[PBEsol] zeta′-Au₅Sn, uniaxially strained by +0.8% along [0001] (remark: doubtful): strain energy E_s = 0.386 meV/atom
[PBEsol] Zr3Al (Pm-3m), at 2 GPa: EPC constant λ = 0.399, electronic mean free path ℓ at 300 K = 4.995 nm
[LDA] CoCu2Al (P4/mmm): mean magnitude of the group velocity on the Fermi surface = 3.584 10⁵ m/s
[PET-OMAD-S (machine-learned potential)] As2 B1 Ga2 Sb1 (I4̄m2): V/N = 21.0 Å^3/atom
[PBEsol] zinc-blende BP (F4̄3m): a-axis lattice constant = 4.521 Å, mass density = 3.004 g/cm3, average distance from each atom to its closest neighbor = 1.957 Å, mean interatomic distance between phosphorus and its 4 nearest neighbouring atoms = 1.957 Å [experiment: a = 4.537 Å (zinc blende), density = 2.97 g/cm³ (cubic)]
[PBEsol] α-CaF₂, biaxially strained by -1% in the (001) plane: frequency of the lowest Γ-point optical mode (negative values denote imaginary frequencies) = 263.3 cm^-1, Tr(κ_L)/3 at 300 K = 11.07 W/mK, lattice thermal conductivity κ_⊥ (normal to c) at 300 K = 11.13 W/mK, κ_ph ∥ c at 300 K = 10.95 W/mK, direction-averaged lattice contribution to the thermal conductivity at 300 K with every element isotopically pure = 11.14 W/mK [experiment: unstrained CaF2 (Fm-3m): thermal conductivity = 9.7 W/(m K) (295 K, two-strip method); unstrained CaF2 (cubic, Fm-3m): thermal conductivity = 9.71 W/(m K) (single crystal, 309 K); unstrained CaF2 (fluorite, Fm-3m): thermal conductivity = 10 W/(m K) (273 K)]
[LDA] marcasite FeS₂ (Pnnm), uniaxially strained by -1.5% along [001]: strain energy E_s = 2.754 meV/atom, applied uniaxial stress (σ > 0 for tension) = -4.581 GPa
[rigid-ion Morse (force field)] cassiterite (SnO₂), biaxially strained by -0.8% in the (001) plane: V/N = 11.8 Å^3/atom [experiment: unstrained SnO2 (P42/mnm): volume = 11.92 Å³/atom (diffraction)]
[PBEsol] löllingite (FeAs₂), uniaxially strained by -1.5% along [100] (remark: doubtful: the gap is so narrow that the bands may be inverted): CBM effective mass = 1.58 m_0
[GLLB-SC] CaAlSiH (P3m1): CBM effective mass = 0.29 m_0
[LDA] Al2 B1 P3 (I4̄m2), uniaxially strained by -1% along [100]: CBM effective mass = 0.32 m_0
[PET-OMAD-S (machine-learned potential)] potassium lutetium sulfide KLuS₂ (R3̄m): arithmetic mean of the Voigt and Reuss shear moduli = 19.27 GPa, modulus of elasticity (Hill average) = 50.33 GPa, C11 = 68.04 GPa, C12 = 35.24 GPa, C13 = 28.74 GPa, C33 = 67.68 GPa
[r2SCAN] hcp Y: DOS within ~0.2 eV of E_F = 1.861 states/eV per atom, mean magnitude of the group velocity on the Fermi surface = 2.807 10⁵ m/s
[PET-MAD-S 1.6 (machine-learned potential)] scandium gallium aluminum nitride ScGaAl₂N₄ (R3m): bulk modulus = 238 GPa
[LDA] CdZnS2 (P-4m2): CBM effective mass = 0.13 m_0
[PBEsol] hexagonal Laves phase YOs₂: DOS within ~0.4 eV of E_F = 0.927 states/eV per atom